orthorhombic ordered TlGaSe$_{0.5}$Te$_{1.5}$ (Fmm2), -0.75% [100] uniaxial strain | LDA | average volume per atom 27.9 A^3/atom
triclinic lithium orthogermanate (Li$_4$GeO$_4$) (P-1) | MACE-MPA-0 (machine-learned potential) | average volume per atom 10.3 A^3/atom; vs experimental value: Li4GeO4 (Cmcm): volume 9.60 Å³/atom (diffraction)
anti-ThCr2Si2-type Er2BiO2 (I4/mmm), at 4 GPa | MACE-MPA-0 (machine-learned potential) | average volume per atom 19.5 A^3/atom
orthorhombic ordered Hf$_{0.5}$Zr$_{0.5}$NbO$_4$ (Amm2), (001) biaxial strain, ε = +2% | PBEsol | average volume per atom 10.9 A^3/atom
trigonal MoZrTeO$_8$ (P3m1) | PBE+D3(BJ) | average volume per atom 16.8 A^3/atom
Hf3MoN4 (Imm2) | r2SCAN | average volume per atom 11.1 A^3/atom
orthorhombic ordered Sn$_{0.25}$Ge$_{0.25}$Si$_{0.5}$O$_2$ (Immm), at 6 GPa | PET-OMAD-S (machine-learned potential) | average volume per atom 9.1 A^3/atom
chalcopyrite silver gallium sulfide | PBEsol | average volume per atom 20.9 A^3/atom; vs experimental value: volume 21.15 Å³/atom (diffraction)
PtPdSi2 (Pmc21) | PBE | average volume per atom 15.3 A^3/atom
tetragonal ordered Si$_{0.5}$Ge$_{0.5}$ (I-4m2) | LDA | average volume per atom 16.4 A^3/atom
rhombohedral silver bismuth selenide, (11-20) biaxial strain, ε = +2.4% | SevenNet-0 (machine-learned potential) | average volume per atom 25.9 A^3/atom; vs experimental value: unstrained AgBiSe2 (R-3m): volume 24.77 Å³/atom (diffraction)
trigonal Bi$_2$Mg$_2$Ca (P-3m1) | PET-OMat-S (machine-learned potential) | average volume per atom 30.9 A^3/atom; vs experimental value: volume 29.76 Å³/atom (diffraction)
rhombohedral cobalt(II) iodide (CoI$_2$) (R-3m), at 3 GPa | rev-vdW-DF2 | average volume per atom 24.6 A^3/atom
rhombohedral Al$_2$GaB$_2$N$_5$ (R3m), -3.6% [0001] uniaxial strain | SevenNet-l3i5 (machine-learned potential) | average volume per atom 8.8 A^3/atom
tetragonal ordered Sn$_{0.5}$Ge$_{0.25}$Si$_{0.25}$O$_2$ (I-4), (100) biaxial strain, ε = -0.75% | PBEsol | average volume per atom 10.0 A^3/atom
rhombohedral ZnScInO$_4$ (R3m), (0001) biaxial strain, ε = +1% | LDA | average volume per atom 12.4 A^3/atom
orthorhombic BiSn$_2$ScO$_6$ (Amm2) | r2SCAN | average volume per atom 14.9 A^3/atom
tetragonal CdMnPb$_2$O$_4$ (P4/mmm) | PET-OMat-S (machine-learned potential) (remark: doubtful: it relaxed to a cell whose proportions differ from the given one's by over 8%) | average volume per atom 17.0 A^3/atom
monoclinic ordered W$_{0.5}$Mo$_{0.5}$SSe (Cm), (100) biaxial strain, ε = -1% | LDA | average volume per atom 18.2 A^3/atom
Pb3ZrTi2O9 (Pmm2) | PET-MAD-S 1.6 (machine-learned potential) | average volume per atom 13.5 A^3/atom
B2 TaRu (Pm-3m) | PBE | average volume per atom 16.0 A^3/atom; vs experimental value: volume 16.19 Å³/atom (diffraction)
cubic CoFe$_7$ (Im-3m), (001) biaxial strain, ε = +1.2% | PBEsol | average volume per atom 11.1 A^3/atom
rhombohedral ordered Sc$_{0.75}$Ga$_{0.25}$N (R-3m) | PET-MAD-S 1.6 (machine-learned potential) | average volume per atom 10.8 A^3/atom
hexagonal ordered InSe$_{0.5}$S$_{0.5}$ (P-6m2), P-6m2 atomic arrangement with 33% mixed pairs | PBE+D3(BJ) | average volume per atom 27.9 A^3/atom